Simulation summary

Within WC, a (100)-oriented surface of rutile TiO<sub>2</sub> (film 4.6 angstroms in thickness) is found to have an electron affinity of 4.72 eV. As measured, TiO2 (rutile, P42/mnm) has an electron affinity of 4 eV.

Within r²SCAN, tetragonal WSi<sub>2</sub> in I4/mmm, tetragonal is found to have a density of states within about 0.4 eV of the Fermi level of 0.101 states/eV per atom.

The V<sub>Ti</sub>[0] defect in TiMo intermetallic in Cmmm, orthorhombic (supercell of 32 atoms, under titanium-rich conditions) was studied in PET-OMat-S (machine-learned potential), where its formation energy equals 2.65 eV.

Na<sub>3</sub>Cl<sub>2</sub>Br in P-6m2, hexagonal was studied in PBE, where its lowest optical phonon at the zone centre (negative if imaginary) equals 54.11 cm⁻¹.

Within RPBE, zinc mercury telluride (Zn<sub>3</sub>HgTe<sub>4</sub>) in P-43m, cubic is found to have a bulk modulus of 38 GPa.

F substituting for O in stishovite (SiO2) in P42/mnm (1 in 16) was studied in r²SCAN, where its lattice constant a equals 4.257 Å, its lattice constant c equals 2.698 Å, its mean distance from the doped site to its 3 nearest neighbours equals 1.981 Å and its change in volume per atom equals 4.482 %.

A (11-20)-oriented surface of In<sub>2</sub>AsSb in P3m1, trigonal (film 4.5 angstroms in thickness) was studied in MACE-MPA-0 (machine-learned potential), where its surface energy equals 0.33 J/m2.

hafnium titanium silicide (HfTiSi<sub>4</sub>) in F222, orthorhombic was studied in PBE, where its density equals 6.135 g/cm³, its mean distance to the nearest neighbour equals 2.595 Å, its mean distance from Ti to its 10 nearest neighbours equals 2.754 Å and its mean distance from Hf to its 10 nearest neighbours equals 2.757 Å.

Within HSE06@PBE, a sheet of Sb<sub>2</sub>Se<sub>3</sub> in Pnma, orthorhombic (4 ML) is found to have an ionization potential of 5.26 eV. When Sb2Se3 (orthorhombic, Pbnm setting, Pnma) is measured, the ionisation energy is 5.13 eV ((100) face, XPS valence band edge and secondary electron cut-off).

A neutral C interstitial in Zr2TaNbN4 in P-6m2 (32-atom cell, from the pure elements) was studied in PET-MAD-S 1.6 (machine-learned potential), where its formation energy equals 5.37 eV.

tantalum hafnium niobium silicide (TaHf<sub>2</sub>NbSi<sub>4</sub>) in Pmmm, orthorhombic was studied in PBEsol, where its density of states within about 0.4 eV of the Fermi level equals 0.491 states/eV per atom.

The Sn<sub>Sb</sub> defect (site 2 of 2) in AgAlSb<sub>4</sub>O<sub>12</sub> in P2/m, monoclinic (25% Sn-doped) was studied in LDA (remark: doubtful), where its density of states within about 0.4 eV of the Fermi level equals 0.211 states/eV per atom.

Within MEAM (force field), the (001) surface of Fe3Co2 in I4/mmm (21.1 Å film) is found to have a surface energy of 2.54 J/m2.

Within LDA, N substituting for C (5-fold site) in InAl3C3 in P-6m2 (16.7% N) is found to have a density of states within about 0.4 eV of the Fermi level of 0.209 states/eV per atom.

Within LDA, the Ti<sub>Zr</sub> defect in ZrV<sub>2</sub> intermetallic in I4<sub>1</sub>/amd, tetragonal (1-in-8 doping, with -1.2% equibiaxial strain parallel to (001)) is found to have a density of states within about 0.4 eV of the Fermi level of 1.722 states/eV per atom.

The Nb<sub>W</sub> defect in tungsten tantalum telluride (WTaTe<sub>4</sub>) in P-6m2, hexagonal (1 of 4 replaced) was studied in rev-vdW-DF2, where its substitution energy equals -1.21 eV.

Within PBEsol, magnesium cadmium zinc oxide (MgCd<sub>2</sub>ZnO<sub>4</sub>) in Amm2, orthorhombic is found to have a volume of 14.6 Å³/atom.

Within PBEsol, MnFeCoPd<sub>3</sub>Ni<sub>6</sub> in Pm, monoclinic is found to have a volume of 11.8 Å³/atom.

Within PBE, the (010) surface of HfWO4 in Cmmm (10.5 Å film) is found to have a density of states within about 0.2 eV of the Fermi level of 0.699 states/eV per atom.

A neutral Si vacancy in Ge3Si3N8 in R-3m (28-atom cell) was studied in PBEsol, where its mean outward shift of the defect site's first shell of neighbours equals 0.169 Å and its largest shift of a host atom equals 0.273 Å.

Within PBE, a (110)-oriented surface of SiGeC<sub>2</sub> in P4/mmm, tetragonal (film 8.5 angstroms in thickness) (remark: doubtful) is found to have a density of states within about 0.2 eV of the Fermi level of 0.374 states/eV per atom.

aluminum indium gallium nitride (Al<sub>3</sub>In<sub>2</sub>GaN<sub>6</sub>) in P1, triclinic was studied in MACE-MPA-0 (machine-learned potential), where its shear modulus (Hill average) equals 90.39 GPa, its Young's modulus (Hill average) equals 229.5 GPa, its highest zone-centre vibration of the computed cell equals 686.6 cm⁻¹, its energy of mixing from AlGaN2 and AlInN2 in the Cm structure equals -9.402 meV/atom, its Poisson's ratio (Hill average) equals 0.270 and its Vickers hardness (empirical estimate) equals 13.65 GPa.

Within PBEsol, a (001) film of Fe (about 14 Å thick, with Co for the outermost Fe) (remark: doubtful) is found to have a density of states within about 0.2 eV of the Fermi level of 1.358 states/eV per atom, a spin polarisation near the Fermi level of -18.71 % and a largest spin moment on one atom of 2.086 μB.

PrAlO3 in R-3c was studied in PBE, where its largest spin moment on one atom equals 1.891 μB.